First-principles data

At the DFT-PBE level, L12 PtCu3 shows a volume of 12.9 Å³ per atom.
Measurements on CrSBr (Pmmn) find an optical gap of 1.33 eV (film, 1 layer, 4 K, micro-photoluminescence). At the DFT-HSE06 level, a free-standing 2D crystal of CrSBr (Pmmn, orthorhombic) (thickness 1 layer) shows a calculated band gap of 1.94 eV.